{"compound": "YNb2O5N", "space_group": "P1", "method": "r2SCAN shifted to the HSE06 gap", "refractive index at long wavelengths": 2.30, "electronic permittivity": 5.31, "refractive index at 589 nm": 2.39, "birefringence at long wavelengths": 0.155, "birefringence at 589 nm": 0.176, "Abbe number": 22}
{"compound": "CuPbTl2F6", "space_group": "P-1", "method": "r2SCAN shifted to the HSE06 gap", "refractive index at long wavelengths": 1.77, "electronic permittivity": 3.13, "refractive index at 589 nm": 1.80, "birefringence at long wavelengths": 0.053, "birefringence at 589 nm": 0.062, "Abbe number": 38}
{"compound": "Nb2ScK3O8", "space_group": "P-3m1", "method": "r2SCAN shifted to the HSE06 gap", "refractive index at long wavelengths": 1.82, "electronic permittivity": 3.29, "refractive index at 589 nm": 1.85, "birefringence at long wavelengths": 0.074, "birefringence at 589 nm": 0.078, "Abbe number": 38}
{"compound": "Cr2PdRbO8", "space_group": "P-3", "method": "r2SCAN shifted to the HSE06 gap", "refractive index at long wavelengths": 2.34, "electronic permittivity": 5.46, "refractive index at 589 nm": 2.78, "birefringence at long wavelengths": 0.222, "birefringence at 589 nm": 1.430, "onset of direct absorption at 1 per μm [eV]": 1.79}
{"compound": "CaY2S4", "space_group": "Pnma", "method": "r2SCAN shifted to the HSE06 gap", "refractive index at long wavelengths": 2.34, "electronic permittivity": 5.49, "refractive index at 589 nm": 2.47, "birefringence at long wavelengths": 0.071, "birefringence at 589 nm": 0.089, "onset of direct absorption at 1 per μm [eV]": 3.24}
{"compound": "Na2FrAsS4", "space_group": "I-42m", "method": "r2SCAN+rVV10 shifted to the HSE06 gap", "refractive index at long wavelengths": 1.97, "electronic permittivity": 3.88, "refractive index at 589 nm": 2.04, "birefringence at long wavelengths": 0.021, "birefringence at 589 nm": 0.022, "Abbe number": 20}
{"compound": "Ac2O2(CN2)", "space_group": "P-3m1", "method": "r2SCAN shifted to the HSE06 gap", "refractive index at long wavelengths": 1.92, "electronic permittivity": 3.68, "refractive index at 589 nm": 1.95, "birefringence at long wavelengths": 0.279, "birefringence at 589 nm": 0.305, "Abbe number": 37}
{"compound": "C7H7NO4S", "space_group": "P21/c", "method": "r2SCAN+rVV10 shifted to the HSE06 gap", "refractive index at long wavelengths": 1.79, "electronic permittivity": 3.21, "refractive index at 589 nm": 1.85, "birefringence at long wavelengths": 0.256, "birefringence at 589 nm": 0.278, "Abbe number": 19}
{"compound": "TiK2Br4Cl2", "space_group": "C2/m", "method": "r2SCAN+rVV10 shifted to the HSE06 gap", "refractive index at long wavelengths": 2.01, "electronic permittivity": 4.03, "refractive index at 589 nm": 2.16, "birefringence at long wavelengths": 0.069, "birefringence at 589 nm": 0.120, "onset of direct absorption at 1 per μm [eV]": 2.89}
{"compound": "Ta9O21(AsO4)", "space_group": "I-4", "method": "r2SCAN shifted to the HSE06 gap", "refractive index at long wavelengths": 2.05, "electronic permittivity": 4.20, "refractive index at 589 nm": 2.10, "birefringence at long wavelengths": 0.049, "birefringence at 589 nm": 0.053, "Abbe number": 28}
{"compound": "GeSb2Se4", "space_group": "R3m", "method": "r2SCAN+rVV10 shifted to the HSE06 gap", "refractive index at long wavelengths": 5.64, "electronic permittivity": 31.8, "refractive index at 589 nm": 5.35, "birefringence at long wavelengths": 0.428, "birefringence at 589 nm": 0.670, "onset of direct absorption at 1 per μm [eV]": 0.33}
{"compound": "LiFrF2", "space_group": "C2/c", "method": "r2SCAN shifted to the HSE06 gap + spin-orbit coupling", "refractive index at long wavelengths": 1.55, "electronic permittivity": 2.39, "refractive index at 589 nm": 1.56, "birefringence at long wavelengths": 0.014, "birefringence at 589 nm": 0.015, "Abbe number": 73}
{"compound": "C4H10SeSn", "space_group": "P21/c", "method": "r2SCAN+rVV10 shifted to the HSE06 gap", "refractive index at long wavelengths": 1.80, "electronic permittivity": 3.23, "refractive index at 589 nm": 1.83, "birefringence at long wavelengths": 0.084, "birefringence at 589 nm": 0.095, "Abbe number": 31}
{"compound": "CoThSb", "space_group": "F-43m", "method": "r2SCAN shifted to the HSE06 gap + spin-orbit coupling", "refractive index at long wavelengths": 4.19, "electronic permittivity": 17.5, "refractive index at 589 nm": 6.15, "onset of direct absorption at 1 per μm [eV]": 1.59, "calculated onset above band gap [eV]": 0.54, "onset of direct absorption at 10 per μm [eV]": 1.88}
{"compound": "MnWO4", "space_group": "Cmcm", "observed": "MnWO4 (huebnerite, P2/c): refractive index 2.22 (at 589 nm); MnWO4 (hübnerite, P2/c): size of the birefringence 0.13 (single crystal, at 589 nm); MnWO4 (monoclinic wolframite-type, P2/c): electronic permittivity 6.25 (single crystal, along c, 10 K, polarized infrared reflectivity)", "method": "r2SCAN+U shifted to the HSE06 gap", "refractive index at long wavelengths": 1.94, "electronic permittivity": 3.78, "refractive index at 589 nm": 1.99, "birefringence at long wavelengths": 0.038, "birefringence at 589 nm": 0.040, "Abbe number": 30}
{"compound": "Tl2K2S3", "space_group": "C2/m", "method": "r2SCAN+rVV10 shifted to the HSE06 gap", "refractive index at long wavelengths": 3.09, "electronic permittivity": 9.53, "birefringence at long wavelengths": 2.214, "birefringence at 589 nm": 0.415, "onset of direct absorption at 1 per μm [eV]": 1.23, "calculated onset above band gap [eV]": 0.21}
{"compound": "H2BrI", "space_group": "Cm", "method": "r2SCAN+rVV10 shifted to the HSE06 gap", "refractive index at long wavelengths": 1.80, "electronic permittivity": 3.23, "refractive index at 589 nm": 1.84, "birefringence at long wavelengths": 0.235, "birefringence at 589 nm": 0.260, "Abbe number": 28}
{"compound": "ScHTe", "space_group": "P-6m2", "method": "r2SCAN shifted to the HSE06 gap", "refractive index at long wavelengths": 3.58, "electronic permittivity": 12.8, "refractive index at 589 nm": 4.36, "birefringence at long wavelengths": 0.198, "birefringence at 589 nm": 1.233, "onset of direct absorption at 1 per μm [eV]": 1.20}
{"compound": "C9H11Cl3N2O3", "space_group": "P-1", "method": "r2SCAN+rVV10 shifted to the HSE06 gap", "refractive index at long wavelengths": 1.68, "electronic permittivity": 2.83, "refractive index at 589 nm": 1.71, "birefringence at long wavelengths": 0.201, "birefringence at 589 nm": 0.219, "Abbe number": 36}
{"compound": "RuLaSr2O6", "space_group": "C2/m", "method": "r2SCAN shifted to the HSE06 gap", "refractive index at long wavelengths": 2.19, "electronic permittivity": 4.82, "refractive index at 589 nm": 2.31, "birefringence at long wavelengths": 0.033, "birefringence at 589 nm": 0.047, "onset of direct absorption at 1 per μm [eV]": 3.00}
{"compound": "ordered Sr0.5Ca0.5In2O4", "space_group": "R3m", "method": "r2SCAN shifted to the HSE06 gap", "refractive index at long wavelengths": 1.96, "electronic permittivity": 3.85, "refractive index at 589 nm": 2.05, "birefringence at long wavelengths": 0.011, "birefringence at 589 nm": 0.007, "onset of direct absorption at 1 per μm [eV]": 2.61}
{"compound": "SrGaH4I", "space_group": "C2/m", "method": "r2SCAN shifted to the HSE06 gap", "refractive index at long wavelengths": 1.90, "electronic permittivity": 3.60, "refractive index at 589 nm": 1.95, "birefringence at long wavelengths": 0.012, "birefringence at 589 nm": 0.010, "Abbe number": 24}
{"compound": "MoCs2SCl5", "space_group": "I4mm", "method": "r2SCAN+U+rVV10 shifted to the HSE06 gap", "refractive index at long wavelengths": 2.03, "electronic permittivity": 4.10, "refractive index at 589 nm": 2.23, "birefringence at long wavelengths": 0.326, "birefringence at 589 nm": 0.579, "onset of direct absorption at 1 per μm [eV]": 2.33}
{"compound": "HfY2O5", "space_group": "Pnma", "method": "r2SCAN shifted to the HSE06 gap", "refractive index at long wavelengths": 1.95, "electronic permittivity": 3.79, "refractive index at 589 nm": 1.98, "birefringence at long wavelengths": 0.033, "birefringence at 589 nm": 0.034, "Abbe number": 45}
{"compound": "Ti3Mn5CaSr7O24", "space_group": "Cm", "method": "r2SCAN+U shifted to the HSE06 gap", "refractive index at long wavelengths": 2.45, "electronic permittivity": 5.99, "refractive index at 589 nm": 2.74, "birefringence at long wavelengths": 0.037, "birefringence at 589 nm": 0.130, "onset of direct absorption at 1 per μm [eV]": 2.26}
{"compound": "C11H15CuN3O5", "space_group": "P-1", "method": "r2SCAN+rVV10 shifted to the HSE06 gap", "refractive index at long wavelengths": 1.72, "electronic permittivity": 2.97, "refractive index at 589 nm": 1.76, "birefringence at long wavelengths": 0.375, "birefringence at 589 nm": 0.423, "Abbe number": 24}
{"compound": "RhAl2Ac3O9", "space_group": "P-3m1", "method": "r2SCAN shifted to the HSE06 gap", "refractive index at long wavelengths": 2.09, "electronic permittivity": 4.35, "refractive index at 589 nm": 2.12, "birefringence at long wavelengths": 0.006, "birefringence at 589 nm": 0.008, "Abbe number": 41}
{"compound": "Cs3YAc2O6", "space_group": "C2/m", "method": "r2SCAN shifted to the HSE06 gap", "refractive index at long wavelengths": 1.89, "electronic permittivity": 3.59, "refractive index at 589 nm": 1.93, "birefringence at long wavelengths": 0.043, "birefringence at 589 nm": 0.046, "Abbe number": 36}
{"compound": "SnMgF4", "space_group": "C2/c", "method": "r2SCAN shifted to the HSE06 gap", "refractive index at long wavelengths": 1.71, "electronic permittivity": 2.93, "refractive index at 589 nm": 1.75, "birefringence at long wavelengths": 0.025, "birefringence at 589 nm": 0.035, "Abbe number": 25}
{"compound": "Pd4TiHf2Sb4", "space_group": "I-42m", "method": "r2SCAN shifted to the HSE06 gap", "refractive index at long wavelengths": 4.15, "electronic permittivity": 17.2, "refractive index at 589 nm": 5.22, "birefringence at long wavelengths": 0.089, "birefringence at 589 nm": 0.857, "onset of direct absorption at 1 per μm [eV]": 1.35}
{"compound": "TiGaInF6", "space_group": "C2", "method": "r2SCAN+U shifted to the HSE06 gap", "refractive index at long wavelengths": 1.79, "electronic permittivity": 3.22, "refractive index at 589 nm": 1.89, "birefringence at long wavelengths": 0.055, "birefringence at 589 nm": 0.086, "Abbe number": 9.6}
{"compound": "SrCa7Mn5Ti3O24", "space_group": "Cm", "method": "r2SCAN+U shifted to the HSE06 gap", "refractive index at long wavelengths": 2.44, "electronic permittivity": 5.96, "refractive index at 589 nm": 2.69, "birefringence at long wavelengths": 0.020, "birefringence at 589 nm": 0.038, "onset of direct absorption at 1 per μm [eV]": 2.42}